Compound  Space group  observed  Method  Result
CuSnF7  Imma  -  DFT-r2SCAN  net moment 0.0 μB/atom
NaTaO₃  R3̄c  NaTaO3 (Pnma): volume 11.74 Å³/atom (diffraction)  DFT-r2SCAN  volume 12 Å³/atom
β-Co₂As₂O₇  -  -  r2SCAN+U  largest atomic moment 2.63 μB; magnetisation 0.00 T; lead of parallel spins over the best other order -10 meV per magnetic atom
MgGa₂O₄  R3m  -  DFT-r2SCAN  net moment 0.0 μB/atom